When monoclinic SrCa$_{2}$PbTeSe$_{3}$ [Pm] is calculated with hybrid DFT (HSE06), the cell volume per atom is 29.8 Å³ per atom.
When hexagonal TaRuCo [P6$_{3}$/mmc] (+1.5% uniaxial strain along [0001]) is calculated with hybrid DFT (HSE06), the cell volume per atom is 13.5 Å³ per atom.
When BaSr3Mg2P4 [Cm] is calculated with DFT-PBEsol, the cell volume per atom is 27.0 Å³ per atom.
When orthorhombic Ag$_{2}$PdF$_{3}$Br [Amm2] is calculated with DFT (r2SCAN), the cell volume per atom is 17.9 Å³ per atom.
We ran PET-OMAD-S (machine-learned potential) on tetragonal Mg$_{2}$ZnN$_{2}$ [I4/mmm] (-1% uniaxial strain along [100]) and found that its cell volume per atom is 11.8 Å³ per atom.
When tetragonal Pt$_{2}$CuAl [I4/mmm] is calculated with PET-OMat-S (machine-learned potential), the cell volume per atom is 14.1 Å³ per atom.
We ran DFT (r2SCAN) on tetragonal Na$_{3}$TaSe$_{4}$ [I$\bar{4}$2m] (at 3 GPa) and found that its cell volume per atom is 28.8 Å³ per atom.
When monoclinic BaLiBSe$_{3}$ [C2/m] (at 6 GPa) is calculated with MACE-MPA-0 (machine-learned potential), the cell volume per atom is 22.1 Å³ per atom.
We ran DFT (r2SCAN) on rhombohedral La$_{2}$LuAlS$_{6}$ [R3] and found that its cell volume per atom is 23.2 Å³ per atom.
We ran DFT-PBEsol on TlAsSe2 [R3m] and found that its cell volume per atom is 24.8 Å³ per atom. Experimentally, TlAsSe2 (P21/c) has a volume of 27.29 Å³/atom (293 K, diffraction).
When RbGaGeBrCl5 [P1] is calculated with DFT-PBEsol, the cell volume per atom is 30.3 Å³ per atom.
We ran MACE-MPA-0 (machine-learned potential) on tetragonal SrAg$_{2}$GaGe [I4mm] and found that its cell volume per atom is 22.4 Å³ per atom.
When orthorhombic Hf$_{2}$CdN [Cmcm] is calculated with hybrid DFT (HSE06), the cell volume per atom is 16.5 Å³ per atom.
We ran rVV10 on FrRb2Ag3Bi2 [R-3m] and found that its cell volume per atom is 36.5 Å³ per atom.
When K2NaIrH6 [Fm-3m] (+0.8% biaxial strain in the (110) plane) is calculated with OFR2, the cell volume per atom is 12.7 Å³ per atom.
We ran DFT-PBEsol on rhombohedral LuIn$_{3}$GaN$_{5}$ [R3m] and found that its cell volume per atom is 14.8 Å³ per atom.
When tetragonal cadmium carbodiimide [I$\bar{4}$2d] is calculated with DFT (r2SCAN), the cell volume per atom is 16.7 Å³ per atom. As measured, CdCN2 (R-3m) has a volume of 13.10 Å³/atom (diffraction).
We ran BEEF-vdW on orthorhombic CaPdNiP$_{2}$ [F222] and found that its cell volume per atom is 15.9 Å³ per atom.
When half-Heusler MgPtSb is calculated with HSE12s, the cell volume per atom is 20.5 Å³ per atom.
We ran EAM (force field) on Cu2AuMg [I-4m2] and found that its cell volume per atom is 15.7 Å³ per atom.
We ran DFT (r2SCAN) on tetragonal BaGeN$_{2}$ [P4/nmm] and found that its cell volume per atom is 15.5 Å³ per atom.
When hexagonal ZnCdO$_{2}$ [P$\bar{6}$m2] is calculated with DFT-PBEsol, the cell volume per atom is 13.4 Å³ per atom.
We ran PET-OMat-S (machine-learned potential) on tetragonal CuIn$_{4}$AlTe$_{8}$ [P$\bar{4}$2m] and found that its cell volume per atom is 35.3 Å³ per atom.
We ran AM05 on orthorhombic La$_{2}$In$_{3}$Ge [Pmm2] and found that its cell volume per atom is 26.6 Å³ per atom.